Simulation summary

Task: estimate the DFT (PBEsol) result for a (11-20) slab of Sn₂SSe (R-3m) (4.1 Å thick layer).
Answer: electron affinity (EA) 3.64 eV

Task: estimate the DFT (PBEsol) result for GaAl₂As₂Sb (P3m1) (remark: doubtful).
Answer: Voigt–Reuss–Hill shear modulus 31.24 GPa, polycrystalline Young's modulus (Hill) 80.36 GPa, elastic constant C11 105.3 GPa, elastic constant C12 47.09 GPa, elastic constant C13 33.20 GPa and elastic constant C33 126.1 GPa

Task: estimate the optB88-vdW result for a 2D form of WS₂ (P6₃/mmc) (3L).
Answer: ionization energy 5.35 eV
Measurements on WS2 (R3m) find an ionisation energy of 5.74 eV (film, 1 layer).

Q: What does DFT (PBE) give for a (100) slab of K₃PtO₂ (P4₂/mnm) (9.4 Å thick layer)?
A: The surface energy σ is 0.46 J/m2.

Task: estimate the DFT (PBEsol) result for a slab cut parallel to the (10-10) plane of Ti₂Ga (ca. 8 Å thick, outermost gallium exchanged for tin).
Answer: average distance from each atom to its closest neighbor 2.591 Å, distance between the outermost atomic planes 7.051 Å and d_NN between a substituted site and the rest of the film 2.713 Å

Task: estimate the PBE+D3(BJ) result for a neutral In-on-Se antisite defect (site 3 of 3) in InGa₃Se₃S (P3m1) (32-atom cell, chemical potentials of the pure elements).
Answer: E_f 2.70 eV

Q: What does r²SCAN+D3(BJ) give for a (110) slab of cubic BP (16.0 Å thick layer) (remark: doubtful: it includes the strain energy of another functional's geometry)?
A: The surface energy σ is 2.35 J/m2.

Task: estimate the PET-OMat-S+D3(BJ) (machine-learned potential) result for a neutral Br vacancy in BeBr2 (Ibam) (30-atom cell, Be-rich).
Answer: E_f 2.26 eV

Task: estimate the DFT (PBE) result for InSn (P4/mmm).
Answer: ρλ along the c-axis 7.613 10⁻¹⁶ Ω m²

Task: estimate the DFT (PBE) result for a (010) slab of NiCu₄Al₅ (Cm) (4.1 Å thick layer).
Answer: vacuum work function 4.51 eV

Task: estimate the r²SCAN+D3(BJ) result for a sheet of Hf2Se3S3 (Pm) (3 layers) (remark: doubtful).
Answer: ionization energy 5.95 eV

Task: estimate the DFT (PBEsol) result for a (10-10) slab of ZnO (8.4 Å thick layer).
Answer: ionization energy 5.85 eV
When it is measured, the ionisation energy is 7.82 eV ((10-10) face).

Task: estimate the DFT (PBE) result for CaLaSn (P6₃/mmc).
Answer: theoretical density 5.242 g/cm³, average distance from each atom to its closest neighbor 3.316 Å, length of lattice vector a 5.506 Å, cell parameter along the c axis 7.182 Å, mean La–neighbor distance (11 nearest neighbors) 3.640 Å and mean Ca–neighbor distance (11 nearest neighbors) 3.512 Å

Q: What does DFT-LDA give for MnFeNi6 (Fm-3m)?
A: The magnetization M is 1.15 μB per atom.

Q: What does DFT (PBEsol) give for a (11-20) slab of Na₃YCl₆ (R-3) (3.5 Å thick layer)?
A: The ionization energy is 6.70 eV.

Q: What does r2SCAN meta-GGA give for a (111) slab of Cu (12.3 Å thick layer)?
A: The vacuum work function is 4.91 eV.
In the lab, the (111) surface of Cu (Fm-3m) shows a work function of 4.9 eV (fcc, (111) face, STM local work function spectroscopy).